Computed values

Compound; Symmetry; Case; measured; Functional; Volume [Å3/atom]
B2AsN; P-4m2; -; -; PBEsol+D3(BJ); 9.3
WTlOI3Br; Cm; -; -; r2SCAN+rVV10; 29.7
Mg2ScZn; F-43m; -; -; PET-OMat-S (machine-learned potential); 19.9
VCo3Al2; P4/mmm; -1.2% uniaxial strain along [001]; -; PBEsol; 11.4
BaCaCuAg; Amm2; -; -; PBEsol; 28.5
lead polonide; F-43m; -; PbPo (Fm-3m): volume = 35.77 Å³/atom (diffraction); r²SCAN; 51.1
VRuPtAu; Pmmm; -1.5% biaxial strain in the (100) plane; -; SOGGA; 14.1
Rh5Cu; P4/mmm; at 16 GPa; -; PBEsol; 12.5
Sc3As2S; P-3m1; -; -; revTPSS; 19.4
WTiSe3Te; P3m1; -4.5% biaxial strain in the (0001) plane; -; r2SCAN+D3(BJ); 20.9
marcasite FeTe2; Pnnm; -; volume = 21.44 Å³/atom (diffraction); PBEsol; 20.4
TiAs; P4/nmm; -; -; AM05; 16.7
1T-palladium ditelluride; -; -2.25% uniaxial strain along [0001]; unstrained PdTe2 (P-3m1): volume = 23.90 Å³/atom (113 K, diffraction); PET-OMat-S (machine-learned potential); 25.1
BaAgSn; P-6m2; -; -; r²SCAN; 31.5
Be3CdSe2Te2; Fmm2; -; -; MACE-MPA-0 (machine-learned potential); 23.0
3R-LaCuO2; -; +1% uniaxial strain along [11-20]; unstrained LaCuO2 (R-3m): volume = 18.10 Å³/atom (diffraction); PBEsol; 17.8